Computed values

Q: What does RPBE give for B2 AlRu (Pm-3m)?
A: The C44 is 121.7 GPa, the Poisson's ratio (Hill) is 0.275, the vL (polycrystal) is 6.593 km s⁻¹, the transverse sound velocity vt of the polycrystalline aggregate is 3.674 km s⁻¹ and the θD^el is 508.1 K.
Experimentally, it has a Poisson's ratio of 0.28 (polycrystal, experimental column of Table 8).

Q: What does EAM (force field) give for trigonal Ni5Co6Cu (P3m1)?
A: The C44 is 57.99 GPa.

Q: What does MACE-MPA-0 (machine-learned potential) give for hexagonal AlHgGd (P63/mmc)?
A: The C44 is 48.21 GPa, the Poisson's ratio (Hill) is 0.224, the vL (polycrystal) is 3.609 km s⁻¹, the transverse sound velocity vt of the polycrystalline aggregate is 2.153 km s⁻¹ and the θD^el is 249.2 K.

Q: What does PET-OMAD-S (machine-learned potential) give for rhombohedral Mo4Nb (R-3m)?
A: The C44 is 20.09 GPa.

Q: What does PET-OMat-S (machine-learned potential) give for trigonal Al2GaY3N6 (P3m1)?
A: The C44 is 27.15 GPa.

Task: estimate the PET-OMAD-S (machine-learned potential) result for rhombohedral WVCO (R3m).
Answer: C44 45.51 GPa, Poisson's ratio (Hill) 0.416, vL (polycrystal) 4.815 km s⁻¹, transverse sound velocity vt of the polycrystalline aggregate 1.829 km s⁻¹ and θD^el 287.2 K

Task: estimate the LDA result for W.
Answer: C44 153.9 GPa, Poisson's ratio (Hill) 0.295, vL (polycrystal) 5.297 km s⁻¹, transverse sound velocity vt of the polycrystalline aggregate 2.856 km s⁻¹ and θD^el 381.5 K
In the lab, it shows a C44 of 160.6 GPa (single crystal), a Poisson's ratio of 0.28 (bcc), a longitudinal speed of sound of 5.319 km/s, a transverse speed of sound of 2.9 km/s and a Debye temperature of 310 K (bcc, 298 K).

Q: What does PBEsol give for Rh?
A: The C44 is 214.8 GPa, the Poisson's ratio (Hill) is 0.252, the vL (polycrystal) is 6.501 km s⁻¹, the transverse sound velocity vt of the polycrystalline aggregate is 3.744 km s⁻¹ and the θD^el is 519.5 K.
In experiments on Rh (Fm-3m), the C44 is 184 GPa (single crystal), the Poisson's ratio is 0.27, the longitudinal speed of sound is 6190 m/s (fcc, 293 K), the transverse speed of sound is 3470 m/s and the Debye temperature is 480 K (compiled low-temperature limit).